DFT results

## Ta2NbN5 (tantalum niobium nitride) (Cmcm, no. 63)
r2SCAN meta-GGA results
volume: 13 Å³/atom

## barium zirconate (I4/mcm, no. 140)
HSE06 hybrid DFT results
volume: 15 Å³/atom
lab value: BaZrO3 (Pm-3m): volume 14.73 Å³/atom (diffraction)